Computed values

With r2SCAN meta-GGA, we obtain for Sn<sub>5</sub>C<sub>3</sub> in P-43m a volume of 20.3 Å³ per atom.
With RPBE, we obtain for RbF (rubidium fluoride) in P6<sub>3</sub>/mmc a volume of 30.5 Å³ per atom. When RbF (Fm-3m) is measured, the volume is 22.43 Å³/atom (diffraction).
With PET-OMat-S (machine-learned potential), we obtain for Y2NiSi3 in P-6m2 a volume of 18.5 Å³ per atom.
Calculations on Co<sub>2</sub>ZnSn in P4/mmm (nonmagnetic calculation) with DFT (PBE) yield a volume of 13.5 Å³ per atom.
With PBE+D3(BJ), we obtain for rock-salt mercury(II) sulfide in Fm-3m a volume of 20.6 Å³ per atom. In the lab, HgS (F-43m) shows a volume of 25.05 Å³/atom (diffraction).
Calculations on NiIr in Pm-3m (under 1.5 GPa) with DFT (PBE) yield a volume of 12.6 Å³ per atom.
With PET-OMat-S (machine-learned potential), we obtain for Hg<sub>4</sub>Cr<sub>2</sub>As<sub>3</sub>I<sub>3</sub> in Pm (biaxially strained by -0.75% in the (100) plane) a volume of 33.0 Å³ per atom.
Calculations on wurtzite gallium(III) antimonide in P6<sub>3</sub>mc (biaxially strained by -1% in the (0001) plane) with vdW-DF-C09 yield a volume of 28.9 Å³ per atom.
With DFT (PBE), we obtain for K<sub>2</sub>AgAlCl<sub>6</sub> in Fm-3m a volume of 26.1 Å³ per atom.
With Stillinger-Weber (force field), we obtain for 4H-zinc monosulfide (biaxially strained by +1.5% in the (0001) plane) a volume of 20.0 Å³ per atom. Experiment gives unstrained ZnS (4-layer polytype, P63mc) a volume of 19.81 Å³/atom (diffraction).
With Stillinger-Weber (force field), we obtain for CdHgTe2 in P3m1 a volume of 33.8 Å³ per atom.
Calculations on hexagonal-diamond germanium with r2SCAN meta-GGA yield a volume of 22.9 Å³ per atom. Experimentally, Ge (Fd-3m) has a volume of 22.63 Å³/atom (298 K, diffraction).
With SevenNet-0 (machine-learned potential), we obtain for Pb<sub>2</sub>TiSnO<sub>6</sub> in Pmm2 (biaxially strained by -1% in the (001) plane) a volume of 14.0 Å³ per atom.
With vdW-DF-cx, we obtain for SnSi<sub>2</sub>O<sub>6</sub> in C222 a volume of 16.1 Å³ per atom.
With AM05, we obtain for Ti4AlGeC2 in P-6m2 a volume of 13.3 Å³ per atom.
With PET-OMat-S (machine-learned potential), we obtain for K<sub>2</sub>MnCoF<sub>6</sub> in P4/mmm (remark: not the ground state) a volume of 14.8 Å³ per atom.
With DFT-LDA, we obtain for SnAs<sub>2</sub>Se<sub>2</sub>Te<sub>2</sub> in R3m a volume of 25.2 Å³ per atom.
With EAM (force field), we obtain for Co<sub>2</sub>NiCu in I4/mmm a volume of 11.2 Å³ per atom.
With SevenNet-0 (machine-learned potential), we obtain for In2YAlN4 in P3m1 a volume of 15.4 Å³ per atom.
With PET-OMat-S (machine-learned potential), we obtain for Al<sub>3</sub>Sb<sub>2</sub>As in I-4m2 a volume of 27.9 Å³ per atom.
With PET-OMat-S (machine-learned potential), we obtain for BaCaNI in Pmm2 (under 1 GPa) a volume of 33.4 Å³ per atom.
Calculations on PtCo6CuAl8 in Pmmm with DFT-LDA yield a volume of 11.6 Å³ per atom.
With DFT (PBEsol), we obtain for MgCdF4 in Cmmm a volume of 13.1 Å³ per atom.
Calculations on LuAuGe in P6<sub>3</sub>mc (-0.5% [0001] uniaxial strain) with DFT (PBEsol) yield a volume of 19.5 Å³ per atom. When unstrained LuAuGe (P63mc) is measured, the volume is 19.68 Å³/atom (diffraction).
With DFT (PBEsol), we obtain for SrPdO2 in P4/mmm (+1% biaxial strain in the (100) plane) a volume of 14.0 Å³ per atom.
Calculations on TaMoS<sub>2</sub>Te<sub>2</sub> in P3m1 with DFT-LDA yield a volume of 21.0 Å³ per atom.
Calculations on YScSi<sub>2</sub>O<sub>7</sub> in C2 with r2SCAN meta-GGA yield a volume of 12.2 Å³ per atom.
Calculations on MoAg in Cmmm with MACE-MPA-0 (machine-learned potential) yield a volume of 16.6 Å³ per atom.
With SevenNet-l3i5 (machine-learned potential), we obtain for HfZr<sub>2</sub>SiN<sub>2</sub> in Amm2 a volume of 17.0 Å³ per atom.
With DFT (PBEsol), we obtain for hexagonal diamond elemental tin in P6<sub>3</sub>/mmc (biaxially strained by -3% in the (11-20) plane) a volume of 33.6 Å³ per atom. In experiments on unstrained Sn (I41/amd), the volume is 27.06 Å³/atom (298 K, diffraction).
Calculations on WVSn2S8 in C2/m with MACE-MPA-0 (machine-learned potential) yield a volume of 22.0 Å³ per atom.
Calculations on B3 beryllium selenide with DFT (PBE) yield a volume of 17.3 Å³ per atom.